DFT results

Y3Pt4 intermetallic (R-3) by MS2 -> average volume per atom 20.2 Å3/atom
cesium lutetium hafnium oxide Cs3Lu3HfO8 (P6_3/m) by DFT (r2SCAN) -> average volume per atom 18.4 Å3/atom
Bi7CuIn4Ta3ReO28 (P1) by hybrid DFT (HSE06) -> formation energy -1.70 eV/atom
La2O2Te (I4/mmm) by DFT (r2SCAN) -> average volume per atom 22.5 Å3/atom; vs lab value: volume 22.26 Å³/atom (diffraction)
lithium aluminum nitride LiAlN (P-3m1) by DFT (r2SCAN) -> formation energy -0.88 eV/atom
Cr2AlB2 MAB phase by DFT (r2SCAN) -> rigidity modulus 183 GPa, elastic modulus (E) 423 GPa
Tl4Ag3AuTi2Te8 (P222) by r²SCAN+rVV10 -> net spin moment 0.00 μB/atom
zirconium copper germanide ZrCu2Ge2 (I4/mmm) by DFT (r2SCAN) -> D_calc 7.84 g/cm3, signed distance to the hull of all other phases (positive above) 86 meV/atom, cohesive energy 4.57 eV/atom, D(E_F) 0.31 per eV per atom
cadmium beryllium telluride CdBeTe2 (I-42d), start: r²SCAN by GW (G0W0 from r²SCAN) -> calculated energy gap 3.05 eV
Ba2TaP3 (Cmcm) by DFT (r2SCAN) -> surface energy weighted by Wulff facet area fractions 0.56 J/m2, percentage of total facet area from the dominant form in the equilibrium morphology 40 %, equilibrium crystal shape (ECS) flatness 1.09, elongation of the crystal's equilibrium form 1.37, sphericity of the Wulff shape 0.90, energy of formation of a 5 nm nanocrystal -1.024 eV/atom
Ga23Sn6IrO48 (Cm) by r²SCANh -> calculated energy gap 1.81 eV
Cu3PSe2S2 (Pmn2_1) by DFT (r2SCAN) -> rigidity modulus 35 GPa, elastic modulus (E) 92 GPa
Be3InBP4(321) surface (P-43m) by DFT (r2SCAN) (remark: perhaps lowered by a distortion) -> γ_surf 0.34 J/m2
cesium barium silicide CsBa4Si5 (Pmmn) by r²SCAN+rVV10 (remark: the magnetic order is undecided) -> net spin moment 0.03 μB/atom
Sc3B5Sb (P-3m1) by DFT (r2SCAN) -> net spin moment 0.00 μB/atom
ZrCoBi (F-43m), (210) surface, no spin by DFT (r2SCAN) -> γ_surf 1.75 J/m2
Ti2GaGeC(111) surface (P2_1/m) by DFT (r2SCAN) -> WF 4.08 eV
Ni2Cu5Sn4Sb4 (Cm) by DFT (r2SCAN) -> D_calc 8.08 g/cm3, signed distance to the hull of all other phases (positive above) 43 meV/atom, cohesive energy 3.50 eV/atom, D(E_F) 0.40 per eV per atom
RbLa2Ti2TaO10 (P21/c) by DFT (r2SCAN) -> average volume per atom 14.4 Å3/atom
indium bismuth telluride In2BiTe (R-3m) by r²SCAN+rVV10 -> rigidity modulus 21 GPa, elastic modulus (E) 55 GPa
KGd3O2NI3 (C2/m) by hybrid DFT (HSE06) -> calculated E_g^dir 3.25 eV, calculated band gap including spin-orbit coupling 3.05 eV
SrIr2O6 (P-31m) by DFT (r2SCAN) -> min. optical phonon freq. (Γ point) 122 cm-1
Cu4Si5O12 (P-42_1c) by DFT (r2SCAN) -> average volume per atom 15.8 Å3/atom
TaS2I2 (C2/m) by DFT (r2SCAN) -> net spin moment 0.00 μB/atom